Calculated properties

formula	space group	case	functional	volume [Å³/atom]	observed
TiWGe2Si2	No. 22	-	optPBE-vdW	15.1	-
SrAl2O4	Pnma	at 5 GPa	rigid-ion Morse (force field)	9.9	SrAl2O4 (P21) at ambient pressure: volume 13.71 Å³/atom (diffraction)
Y2ZrZn3	No. 12	-	r2SCAN	21.1	-
Cs2TaSCl5	No. 107	-	PET-MAD-S 1.6+D3(BJ) (machine-learned potential)	29.9	-
BaHfBi2	R-3m	-	PBEsol	32.8	-
V2Pt3Zn	No. 123	+0.75% axial strain in the [001] direction	LDA	13.6	-
A7 elemental antimony	-	(11-20) plane strained biaxially by +1%	r²SCAN+D3(BJ)-ATM	31.2	unstrained Sb (R-3m): volume 29.96 Å³/atom (4 K, diffraction)
YPbGe	No. 6	-	HSE06	24.8	-
CsRbSn2O3	No. 166	P = 1.5 GPa	r2SCAN	23.7	-
ordered KBr0.25Cl0.75	No. 44	-	PET-OMAD-S+D3(BJ) (machine-learned potential)	37.0	-
ordered Ba2Si0.5Ge0.5O4	No. 31	-	PBEsol	16.1	-
rock-salt gallium(III) nitride	No. 225	-	GAM	10.0	GaN (P63mc): volume 11.52 Å³/atom (diffraction)